Simulation summary

PBE gives BaSrIrO$_4$ (space group I4mm) (-1% biaxial strain in the (001) plane) an electronic DOS in a window of about ±0.2 eV centered on the Fermi energy of 0.510 states/eV per atom.

PBEsol predicts that VNbO4 (space group Cmmm) (-3.6% uniaxial strain along [100], other dimensions held) has an avg. NN distance r$_{NN}$ of 1.940 Å, a shortest center-to-vertex distance in the V coordination polyhedron of 1.919 Å and a distance from V to its farthest first-shell neighbor of 1.972 Å.

r2SCAN predicts that ThCo$_2$H$_2$ (space group P6/mmm) has a minimum optical phonon frequency ω$_{min}$ at the Γ point (imaginary modes negative) of 127.2 cm-1.

PET-OMAD-S (machine-learned potential) predicts that InScAl$_2$N$_4$ (space group Cm) has a V/N of 13 Å3/atom.

PBEsol predicts that ordered Hf$_{0.25}$Zr$_{0.75}$N (space group Cmmm) (-1.6% biaxial strain in the (010) plane) has an electronic DOS in a window of about ±0.2 eV centered on the Fermi energy of 0.309 states/eV per atom, a strain energy per atom of 13.33 meV per atom and an avg. in-plane stress (+ = tension) of -12.00 GPa.

r2SCAN+rVV10 predicts that 1T-HfSe2 (space group P-3m1) (-1% biaxial strain in the (0001) plane) has a V/N of 25 Å3/atom.

SevenNet-l3i5 (machine-learned potential) predicts that InGa$_2$SbAs$_2$ (space group P3m1) has a K$_0$ of 44 GPa.

HSE06 gives a free-standing 2D crystal of MoS$_2$ (-1.6% uniaxial strain in its plane, at right angles to a shortest lattice vector) a theoretical smallest direct gap of 2.236 eV.

PBEsol predicts that ordered W$_{0.25}$Mo$_{0.75}$ (space group P2/m) (+0.75% biaxial strain in the (001) plane) has an electronic DOS in a window of about ±0.2 eV centered on the Fermi energy of 0.583 states/eV per atom, a strain energy per atom of 2.431 meV per atom and an avg. in-plane stress (+ = tension) of 3.524 GPa.

GFN1-xTB (tight binding) predicts that Ga7P4As3 (space group Cm) (remark: without LO-TO splitting) has an ω$_{max}$(Γ) of 331 cm-1.

GLLB-SC predicts that GeSi$_5$C$_6$ (space group Cm) (on the lattice of PbSi5C6) (remark: doubtful) has a conduction-band effective mass of 0.32 m₀.

PET-OMAD-S (machine-learned potential) predicts that Ga$_3$NPAs (space group P3m1) (+2.4% biaxial strain in the (11-20) plane) has a strain energy per atom of 10.10 meV per atom and an avg. in-plane stress (+ = tension) of 3.555 GPa.

MACE-MPA-0 (machine-learned potential) gives FeSi-type CoSi (on the lattice of CoGe) a minimum optical phonon frequency ω$_{min}$ at the Γ point (imaginary modes negative) of 91.75 cm-1.

PBE+D3(BJ) predicts that GaSb$_3$Se$_3$Te$_3$ (space group Cm) has a V/N of 27 Å3/atom.

MACE-MPA-0 (machine-learned potential) gives CoCuAl$_2$ (space group P4/mmm) (-1.5% uniaxial strain along [001]) a V/N of 12 Å3/atom.

PET-MAD-S 1.6 (machine-learned potential) predicts that B2 PdIn (+1% biaxial strain in the (001) plane) has a V/N of 18 Å3/atom.

MEAM (force field) predicts that Fe$_2$Co$_3$Ni$_3$ (space group P-4m2) (+2.25% biaxial strain in the (001) plane) has a V/N of 11 Å3/atom.

vdW-DF-cx predicts that GaAs (+2% uniaxial strain along [111], other dimensions held) (remark: without LO-TO splitting) has an ω$_{max}$(Γ) of 254 cm-1. As measured, unstrained GaAs (F-43m) has a highest zone-centre phonon of 269 cm⁻¹ (far-infrared ellipsometry).

PBEsol gives Sr$_2$CaGa$_3$Sn$_3$H$_3$ (space group R3) (remark: doubtful) a low-frequency dielectric constant of 24.

MACE-MPA-0 (machine-learned potential) gives BaLaBi (space group I4/mmm) a K$_0$ of 26 GPa.

PBE gives K$_2$Sn$_2$CS (space group P3m1) (+6.75% shear strain between [1-100] and [0001]) an avg. NN distance r$_{NN}$ of 2.675 Å, a shortest center-to-vertex distance in the C coordination polyhedron of 2.282 Å and a distance from C to its farthest first-shell neighbor of 2.284 Å.

MACE-MPA-0 (machine-learned potential) gives Li$_2$TaNbO$_6$ (space group R-3) a V/N of 11 Å3/atom.

PET-OMat-S (machine-learned potential) predicts that alpha-NaOH (+3% biaxial strain in the (001) plane) has a V/N of 12 Å3/atom. Experimentally, unstrained NaOH (P21/m) has a volume of 10.98 Å³/atom (diffraction).

PBEsol predicts that Rh$_3$Ag$_3$Sb$_2$ (space group P4mm) (on the lattice of Co3Ag3Sb2) has an electronic DOS in a window of about ±0.2 eV centered on the Fermi energy of 0.542 states/eV per atom.